InBN₂ (space group Cm) by PET-OMAD-S (machine-learned potential) => frequency of the lowest Γ-point optical mode (negative values denote imaginary frequencies) 85.13 1/cm
Co₄Al₃Fe (space group P4/mmm) by EAM (force field) => frequency of the lowest Γ-point optical mode (negative values denote imaginary frequencies) 58.80 1/cm
InScO₃ (space group R32) by MACE-MPA-0+D3(BJ) (machine-learned potential) => frequency of the lowest Γ-point optical mode (negative values denote imaginary frequencies) 152.4 1/cm
Fe2OS (space group R3m) by PET-OMat-S (machine-learned potential) (remark: doubtful: it relaxed to a cell whose proportions differ from the given one's by over 8%) => frequency of the lowest Γ-point optical mode (negative values denote imaginary frequencies) -164.9 1/cm
MoNiSi (space group F4̄3m) by PBE => frequency of the lowest Γ-point optical mode (negative values denote imaginary frequencies) 234.6 1/cm
PdNi (space group P3̄m1) by PBE => frequency of the lowest Γ-point optical mode (negative values denote imaginary frequencies) 64.05 1/cm
NiHg₄ (space group Im3̄m), under 1.5 GPa by PET-OMat-S (machine-learned potential) => frequency of the lowest Γ-point optical mode (negative values denote imaginary frequencies) 16.65 1/cm
ordered TiSe₀.₅S₀.₅ (space group P6̄m2) by PBE => frequency of the lowest Γ-point optical mode (negative values denote imaginary frequencies) 193.7 1/cm
YSc (space group P6̄m2) by PBEsol => frequency of the lowest Γ-point optical mode (negative values denote imaginary frequencies) 113.6 1/cm
chalcopyrite AgInSe₂ (space group I4̄2d) by PET-OMat-S (machine-learned potential) => frequency of the lowest Γ-point optical mode (negative values denote imaginary frequencies) 28.91 1/cm
WMoO4 (space group P-6m2), -3% biaxial strain in the (0001) plane, other dimensions held by PET-OMat-S+D3(BJ) (machine-learned potential) => frequency of the lowest Γ-point optical mode (negative values denote imaginary frequencies) 26.99 1/cm
Ag2ClF (space group P4/mmm) by PBE => frequency of the lowest Γ-point optical mode (negative values denote imaginary frequencies) -31.92 1/cm, relative permittivity εr (electronic contribution, averaged over directions) 4.628, long-wavelength index of refraction (isotropic average) 2.151, birefringence (ne − no) 0.067
TaMo₂CuAl₇ (space group Cm) by PET-OMAD-S (machine-learned potential) => frequency of the lowest Γ-point optical mode (negative values denote imaginary frequencies) 108.2 1/cm
Ge3N4 (space group P31c), -1.6% biaxial strain in the (0001) plane by PBEsol => frequency of the lowest Γ-point optical mode (negative values denote imaginary frequencies) 109.3 1/cm, relative permittivity εr (electronic contribution, averaged over directions) 5.127, long-wavelength index of refraction (isotropic average) 2.264, birefringence (ne − no) 0.025; vs experiment: unstrained Ge3N4 (Fd-3m): refractive index = 2.4 (Brillouin scattering combined with laser ultrasonics)
CuAlTe₂ (space group P3m1) by AM05 => frequency of the lowest Γ-point optical mode (negative values denote imaginary frequencies) 34.97 1/cm
wurtzite CdS (space group P63mc) by PBEsol => frequency of the lowest Γ-point optical mode (negative values denote imaginary frequencies) 41.82 1/cm